Computed values

[DFT (r2SCAN)] ScO2 (scandium dioxide) (space group C2/m), +2.4% biaxial strain in the (001) plane, other dimensions held: computed min. direct gap = 3.924 eV
[DFT (LDA)] SrPbH2O2ClBr (space group P3m1): computed min. direct gap = 3.326 eV
[TASK] C24H12 (space group P21/c), at 1 GPa: computed min. direct gap = 2.872 eV; vs measured: C24H12 (P21/c): optical gap 2.8 eV (film, 100 nm, electron energy-loss spectroscopy)
[DFT (r2SCAN)] 15R-carborundum: computed min. direct gap = 3.706 eV; vs measured: SiC (3C, F-43m): smallest direct gap 6.0 eV (298 K)
[GW (G0W0 from HSE06)] MgZn5S4Se2 (space group P3m1), at 2 GPa: computed min. direct gap = 3.385 eV
[rev-vdW-DF2] ZrSn2S6 (space group P-3m1): computed min. direct gap = 1.437 eV
[hybrid DFT (HSE06)] ordered In0.2Al0.8P0.2As0.8 (space group R3m): computed min. direct gap = 1.887 eV
[HSE06+D3(BJ)] C7H10N2O2 (space group P-1), at 6 GPa: computed min. direct gap = 5.558 eV